| crystal | symmetry | lab value | functional | result |
|---|---|---|---|---|
| orthorhombic chromium diantimonide (CrSb2) | Pnnm, No. 58 | ordered moment 1.94 μB (marcasite, for Cr, neutron diffraction); CrSb2 (I4/mcm): saturation moment per atom 0.4 μB (saturation moment) | r²SCAN+rVV10 | largest atomic moment 2.99 μB; magnetisation 0.00 T; size of the spin polarisation at Fermi level 0.0 %; lead of parallel spins over the best other order -67 meV per magnetic atom |
| rhombohedral copper(I) cyanide (CuCN) | R3m, No. 160 | - | HSE06 | net moment 0.00 μB per atom |
| tetragonal NaMn2PO | P4mm, No. 99 | - | r2SCAN | net moment 0.00 μB per atom |
| Ba2SrSi3O9 | P-1 | - | a learned potential, at 300 K with vibrations, on a structure that the potential relaxed and DFT didn't | volume at 300 K with vibrations by a learned potential 15.12 Å³ per atom |
| sulvanite Cu3NbTe4 | P-43m | - | DD-r²SCANH with spin-orbit coupling | theoretical band gap 1.58 eV |
| tetragonal magnesium indium selenide (MgIn2Se4) | I-4, No. 82 | - | r²SCAN+rVV10 | net moment 0.00 μB per atom |
| orthorhombic OsN2Br2 | Fmm2, No. 42 | - | rev-vdW-DF2 | density 5.68 g/cm³; energy above competing phases 505 meV/atom |
| cubic Rb2CaVF6 | Fm-3m, No. 225 | - | r²SCAN+U | density 3.90 g/cm³; energy above competing phases -6 meV/atom |
| cubic TiVF6 | Fm-3m, No. 225 | - | r²SCANh | energy of formation -3.62 eV per atom |
| orthorhombic Rb3LaBi2 | Ibam, No. 72 | - | HSE06 | theoretical least direct gap 1.00 eV |
| orthorhombic CsMgNpSe2S | Cmcm, No. 63 | - | r2SCAN | energy of formation -1.76 eV per atom |
| triclinic Cs6Gd2I5Cl7 | P1, No. 1 | - | PBE | largest atomic moment 6.88 μB; magnetisation 0.16 T; lead of parallel spins over the best other order 0.0 meV per magnetic atom |